First-principles data

L12 Fe3Pd, non-spin-polarized
functional: PBE
lattice constant a: 3.584 Å
density: 9.882 g/cm³
mean distance to the nearest neighbour: 2.534 Å
expt.: Fe3Pd (Pm-3m): a = 3.818 Å (diffraction)

trigonal NiCuAl in P3m1, #156
functional: PBEsol
lattice constant a: 2.648 Å
lattice constant c: 5.959 Å
density: 6.847 g/cm³
mean distance to the nearest neighbour: 2.459 Å

HfTi3Si4 in Pm
functional: LDA
lattice constant a: 6.514 Å
lattice constant b: 3.631 Å
lattice constant c: 10.00 Å
density: 6.100 g/cm³
mean distance to the nearest neighbour: 2.474 Å
β of the conventional cell: 90.06 °

tetragonal Sr2TiSnO6 in P4/mmm, #123, at a pressure of 4 GPa
functional: LDA
lattice constant a: 5.535 Å
lattice constant c: 3.930 Å
density: 6.038 g/cm³
mean distance to the nearest neighbour: 2.096 Å

tetragonal ordered SnHf0.5Ti0.5O3 in P4/mmm, #123
functional: PBEsol
lattice constant a: 4.020 Å
lattice constant c: 7.951 Å
density: 7.233 g/cm³
mean distance to the nearest neighbour: 2.126 Å

monoclinic Hf2Ti5IrSi8 in Pm, #6
functional: r2SCAN
lattice constant a: 6.461 Å
lattice constant b: 3.729 Å
lattice constant c: 10.04 Å
density: 6.958 g/cm³
mean distance to the nearest neighbour: 2.497 Å
β of the conventional cell: 91.52 °

tetragonal LaAgTa2O7 in I-4m2, #119, +1% [110] uniaxial strain
functional: PBE
lattice constant a: 3.933 Å
lattice constant c: 21.62 Å
density: 7.155 g/cm³
mean distance to the nearest neighbour: 2.054 Å
shortest distance from O to its first shell of neighbours: 1.811 Å
longest distance from O to its first shell of neighbours: 2.252 Å

WMo3S8 in Cm, -2% uniaxial strain along [010]
functional: PBE+D3(BJ)
lattice constant a: 12.19 Å
lattice constant b: 3.090 Å
lattice constant c: 10.97 Å
density: 5.921 g/cm³
mean distance to the nearest neighbour: 2.391 Å
shortest distance from W to its first shell of neighbours: 2.394 Å

trigonal ordered Mg0.25Cd0.25Zn0.5S in P3m1, #156, (0001)-plane biaxial strain: +0.5%
functional: PBEsol
lattice constant a: 3.930 Å
lattice constant c: 12.87 Å
density: 3.818 g/cm³
mean distance to the nearest neighbour: 2.377 Å
shortest distance from S to its first shell of neighbours: 2.320 Å
longest distance from S to its first shell of neighbours: 2.516 Å

delta′-Ti2N in I4_1/amd, #141, (001)-plane biaxial strain: -0.8%
functional: PBEsol
lattice constant a: 4.073 Å
lattice constant c: 8.814 Å
density: 4.984 g/cm³
mean distance to the nearest neighbour: 2.036 Å
shortest distance from N to its first shell of neighbours: 2.036 Å
longest distance from N to its first shell of neighbours: 2.044 Å
expt.: unstrained Ti2N (P42/mnm): density = 4.913 g/cm³ (X-ray density); unstrained Ti2N (tetragonal ordered, I41/amd): a = 4.226, c = 8.452 Å (annealed at 800 K)

Cd3Pr in R-3m, +1% biaxial strain in the (0001) plane
functional: PBE
lattice constant a: 5.261 Å
lattice constant c: 12.68 Å
density: 7.839 g/cm³
mean distance to the nearest neighbour: 3.159 Å
shortest distance from Cd to its first shell of neighbours: 3.149 Å
longest distance from Cd to its first shell of neighbours: 3.222 Å

rhombohedral AgBiBr4 in R-3m, #166
functional: PBE+D3(BJ)
lattice constant a: 4.290 Å
lattice constant c: 32.44 Å
density: 6.133 g/cm³
mean distance to the nearest neighbour: 2.910 Å

trigonal ordered Si0.75Sn0.25 in P3m1, #156, at a pressure of 1.5 GPa
functional: PBEsol
lattice constant a: 3.987 Å
lattice constant c: 19.88 Å
density: 3.695 g/cm³
mean distance to the nearest neighbour: 2.401 Å
mean distance from the Sn site to its 4 nearest neighbours: 2.529 Å

trigonal ordered TaW0.5Mo0.5Se4 in P3m1, #156, +1.5% [11-20] uniaxial strain
functional: PBE+D3(BJ)
lattice constant a: 3.353 Å
lattice constant c: 25.31 Å
density: 8.500 g/cm³
mean distance to the nearest neighbour: 2.557 Å
shortest distance from Mo to its first shell of neighbours: 2.536 Å
longest distance from Mo to its first shell of neighbours: 2.550 Å

ZrMoPBr in Pmm2
functional: PBE
lattice constant a: 3.372 Å
lattice constant b: 3.547 Å
lattice constant c: 7.224 Å
density: 5.729 g/cm³
mean distance to the nearest neighbour: 2.613 Å

SnSiO4 in P21, +2.4% uniaxial strain along [100]
functional: r2SCAN
lattice constant a: 5.450 Å
lattice constant b: 4.241 Å
lattice constant c: 7.689 Å
density: 3.940 g/cm³
mean distance to the nearest neighbour: 1.736 Å
shortest distance from Si to its first shell of neighbours: 1.613 Å

Ir2PtNiSi4 in Pm
functional: PBE
lattice constant a: 5.370 Å
lattice constant b: 3.520 Å
lattice constant c: 6.049 Å
density: 10.90 g/cm³
mean distance to the nearest neighbour: 2.397 Å
β of the conventional cell: 90.39 °

monoclinic TaNbS5 in Pm, #6
functional: PBE
lattice constant a: 4.911 Å
lattice constant b: 4.763 Å
lattice constant c: 7.804 Å
density: 4.159 g/cm³
mean distance to the nearest neighbour: 2.390 Å
β of the conventional cell: 108.3 °

BaPd2PAs in P4/mmm, +2% biaxial strain in the (001) plane
functional: PBEsol
lattice constant a: 4.350 Å
density: 7.151 g/cm³
mean distance to the nearest neighbour: 2.668 Å
shortest distance from As to its first shell of neighbours: 2.549 Å
longest distance from As to its first shell of neighbours: 2.659 Å
strain normal to the (001) plane: -2.083 %

cubic LiBaF3 in Pm-3m, #221
functional: PBE
lattice constant a: 4.036 Å
density: 5.085 g/cm³
mean distance to the nearest neighbour: 2.185 Å
expt.: a = 3.996 Å (inverse cubic perovskite, X-ray powder diffraction), density = 5.2 g/cm³

hexagonal Pd8In3Sn in P-6m2, #187, at a pressure of 8 GPa
functional: r2SCAN
lattice constant a: 4.473 Å
lattice constant c: 11.06 Å
density: 11.39 g/cm³
mean distance to the nearest neighbour: 2.643 Å
shortest distance from Sn to its first shell of neighbours: 2.583 Å
longest distance from Sn to its first shell of neighbours: 2.929 Å

orthorhombic Ta2VNbO10 in Amm2, #38, at a pressure of 20 GPa
functional: PBE
lattice constant a: 6.636 Å
lattice constant b: 6.686 Å
lattice constant c: 8.664 Å
density: 5.751 g/cm³
mean distance to the nearest neighbour: 1.790 Å
shortest distance from Ta to its first shell of neighbours: 1.826 Å

MnPtAgGe in F-43m
functional: PBEsol
lattice constant a: 6.258 Å
density: 11.67 g/cm³
mean distance to the nearest neighbour: 2.710 Å

ZrGeSi2O8 in C2/m, +1.6% biaxial strain in the (001) plane
functional: r2SCAN
lattice constant a: 8.912 Å
lattice constant b: 5.900 Å
lattice constant c: 4.356 Å
density: 5.049 g/cm³
mean distance to the nearest neighbour: 1.832 Å
shortest distance from Ge to its first shell of neighbours: 1.885 Å

Sb2Se3, two-dimensional structure, +1% uniaxial strain along the shortest lattice vector
functional: PBEsol
lattice constant a: 4.011 Å
lattice constant b: 9.895 Å
mean distance to the nearest neighbour: 2.695 Å
height between the outermost atoms: 6.015 Å
shortest distance from Sb to its first shell of neighbours: 2.617 Å
longest distance from Sb to its first shell of neighbours: 2.988 Å

rhombohedral La2FeScO6 in R-3, #148, -1.5% [0001] uniaxial strain
functional: PBE
remark: doubtful: the run may have ended in a false, metastable or unconverged electronic or spin state
lattice constant a: 5.661 Å
lattice constant c: 13.21 Å
density: 6.448 g/cm³
mean distance to the nearest neighbour: 2.054 Å
shortest distance from La to its first shell of neighbours: 2.428 Å
longest distance from La to its first shell of neighbours: 2.428 Å

rhombohedral Al2SbBi in R3m, #160
functional: LDA
lattice constant a: 4.393 Å
lattice constant c: 21.53 Å
density: 5.326 g/cm³
mean distance to the nearest neighbour: 2.675 Å

tetragonal Cu2PbPAs in P4mm, #99
functional: PBE
lattice constant a: 3.794 Å
lattice constant c: 7.429 Å
density: 6.836 g/cm³
mean distance to the nearest neighbour: 2.536 Å
shortest distance from P to its first shell of neighbours: 2.405 Å
longest distance from P to its first shell of neighbours: 2.405 Å

tetragonal Li3Al in I4/mmm, #139
functional: PBEsol
lattice constant a: 4.012 Å
lattice constant c: 8.255 Å
density: 1.194 g/cm³
mean distance to the nearest neighbour: 2.837 Å

cubic ordered Sr0.5Ba0.5RuO3 in Fm-3m, #225
functional: PBE
lattice constant a: 8.006 Å
density: 6.771 g/cm³
mean distance to the nearest neighbour: 2.167 Å
shortest distance from O to its first shell of neighbours: 2.001 Å
longest distance from O to its first shell of neighbours: 2.001 Å

PbSrRu2O6 in Fm-3m
functional: PBEsol
lattice constant a: 7.848 Å
density: 8.147 g/cm³
mean distance to the nearest neighbour: 2.125 Å
shortest distance from Pb to its first shell of neighbours: 2.775 Å
longest distance from Pb to its first shell of neighbours: 2.775 Å

monoclinic CoAs3O9 in Cc, #9
functional: PBE+U
lattice constant a: 11.91 Å
lattice constant b: 7.046 Å
lattice constant c: 9.953 Å
β of the conventional cell: 93.50 °